DFT results

Al3P2As (No. 156) by DFT-PBE => volume 21.8 A^3/atom
K2AgBiSb2 (No. 115) by DFT-PBEsol => volume 33.0 A^3/atom
Ba2OTe (No. 156) by DFT-PBE => volume 40.4 A^3/atom [measured: Ba2OTe (P4/nmm): volume 31.49 Å³/atom (200 K, diffraction)]
CsCl-type ScPt by SevenNet-0 (machine-learned potential) => volume 18.1 A^3/atom [measured: volume 17.48 Å³/atom (diffraction)]
Ge7Sn5 (No. 146) by PET-OMat-S (machine-learned potential) => volume 29.0 A^3/atom
Cd2SSe (P3m1), +3% biaxial strain in the (11-20) plane by PBE+D3 => volume 27.4 A^3/atom
Ge3SSe2 (No. 164) by B3LYP => calculated bandgap 0.81 eV
TaNbMo2Se8, freestanding sheet, -0.75% in-plane uniaxial strain perpendicular to the shortest lattice vector by DFT-PBE => average DOS within approximately ±0.2 eV of the Fermi level 0.608 states/eV per atom, total energy per atom referenced to zero strain 0.545 meV/atom, 2D uniaxial stress σ (positive in tension) -0.662 N/m
zinc-blende InN, uniaxial [111] strain of -2% by GFN1-xTB (tight binding) => volume 17.3 A^3/atom [measured: unstrained InN (P63mc): volume 15.39 Å³/atom (diffraction)]
NaLiSe2 (No. 194) by PBEsol+D3(BJ) => hole eff. mass (directional harmonic avg.) 0.660 m0
InGa3Se2S2 (No. 156), +3.6% isotropic strain within the (0001) plane by PBE+D3(BJ) => unit-cell edge length a 3.889 Å, lattice constant c 15.55 Å, density 4.452 g/cc, avg. NN distance rNN 2.494 Å, shortest Se nearest-neighbour distance 2.514 Å, longest center-to-vertex distance in the Se coordination polyhedron 2.518 Å
NiAgCu (No. 156) by EAM (force field) => compression modulus 117 GPa
HfZrS4 (No. 115) by WC => volume 20.0 A^3/atom
La2Co3 (Cmce), +3% uniaxial strain along [100] by DFT-r2SCAN => net spin moment 0.64 μB per atom
Zn5Se4Te (No. 119) by DFT-PBEsol => unit-cell edge length a 4.057 Å, lattice constant c 28.52 Å, density 5.451 g/cc, avg. NN distance rNN 2.467 Å
2H-GaS, +1.6% isotropic strain within the (0001) plane by PBE+D3(BJ) => volume 22.0 A^3/atom [measured: unstrained GaS (P63/mmc): volume 21.57 Å³/atom (diffraction)]
Ti2GaAl (Pmmm), -2% biaxial strain in the (001) plane by PET-OMAD-S (machine-learned potential) => volume 15.1 A^3/atom
Pb2SnTiO6 (P4mm), -2% biaxial strain in the (001) plane by DFT-PBEsol => calculated bandgap 2.10 eV
TaNbCN (No. 156), uniaxial [0001] strain of +2.4% by DFT-PBEsol => volume 11.1 A^3/atom
fcc Ni by DFT-PBE => compression modulus 195 GPa [measured: bulk modulus 177 GPa (298 K)]
Sn2BiTaO6 (No. 25) by HSE06@PBE => calculated bandgap 2.66 eV
Mn5In3O14 (No. 157) by PBE+U => net spin moment 0.73 μB per atom
WN2 (No. 187) by optB88-vdW => volume 9.7 A^3/atom [measured: WN2 (R-3m): volume 13.18 Å³/atom (diffraction)]
Lu2Ni3Si5 (No. 72), uniaxial [010] strain of -1% by DFT-PBE => average DOS within approximately ±0.4 eV of the Fermi level 0.276 states/eV per atom, total energy per atom referenced to zero strain 0.723 meV/atom, uniaxial normal stress (compression negative) -1.605 GPa